Computed values

Task: estimate the PET-OMat-S (machine-learned potential) result for monoclinic Mn2 S1 Se1 in No. 12 (uniaxial strain ε = -0.8% along [001]).
Answer: mean atomic volume 17.4 Å^3/atom

Q: What does DFT (PBE) give for monoclinic Hg2 S3 Se1 Zn2 in No. 6?
A: The lowest q = 0 optical phonon frequency ν_opt (minus sign if imaginary) is 10.36 cm⁻¹.

Q: What does DFT (PBEsol) give for monoclinic Al2 Ga1 in No. 15 (under an applied pressure of 4 GPa)?
A: The lattice parameter a is 4.949 Å, the unit-cell parameter b is 8.441 Å, the unit-cell parameter c is 4.872 Å, the mass per unit volume is 4.305 g/cm^3, the mean nearest-neighbour distance is 2.795 Å and the shortest center-to-vertex distance in the Al coordination polyhedron is 2.795 Å.

Q: What does DFT (PBEsol) give for rhombohedral Na2 Nb1 O6 Ta1 in No. 146?
A: The theoretical minimum direct band gap is 2.603 eV.

Task: estimate the DFT (PBE) result for trigonal S1 Se3 Sn2 in No. 164 (uniaxial strain ε = -2% along [1-100]).
Answer: theoretical minimum direct band gap 0.844 eV

Task: estimate the HSE03 result for tetragonal Bi2 Ca1 Mn1 in No. 129.
Answer: maximum local spin moment 4.251 μ_B
In experiments on it, the ordered moment is 3.73 μB (for Mn, at 10 K, by neutron diffraction, on a powder).

Q: What does PET-OMat-S (machine-learned potential) give for Ba3Au2 in R-3?
A: The mean atomic volume is 39.4 Å^3/atom.

Task: estimate the DFT (PBEsol) result for trigonal Ga1 In1 N2 in No. 156 ((0001) biaxial strain, ε = -1%).
Answer: lattice parameter a 3.321 Å, unit-cell parameter c 5.533 Å, mass per unit volume 6.681 g/cm^3, mean nearest-neighbour distance 1.986 Å, shortest center-to-vertex distance in the Ga coordination polyhedron 1.919 Å and longest Ga–X distance (X = first-shell neighbor) 2.009 Å

Q: What does SevenNet-0 (machine-learned potential) give for IrNiGeSi in Pm (remark: doubtful: it relaxed to a cell whose proportions differ from the given one's by over 8%)?
A: The bulk modulus B0 is 173 GPa.

Task: estimate the r2SCAN meta-GGA result for hexagonal Mo1 N6 Nb2 Ta2 V1 in No. 174.
Answer: mean atomic volume 11.0 Å^3/atom

Task: estimate the r2SCAN meta-GGA result for β-tin-type InSb ((001) biaxial strain, ε = +0.8%) (remark: doubtful).
Answer: ΔE vs. the undeformed cell 1.369 meV per atom

Q: What does rev-vdW-DF2 give for orthorhombic O5 Ta1 V1 in No. 63 (under an applied pressure of 6 GPa)?
A: The mean atomic volume is 14.5 Å^3/atom.
As measured, O5 Ta1 V1 (Pnma) at ambient pressure has a volume of 16.19 Å³/atom (diffraction).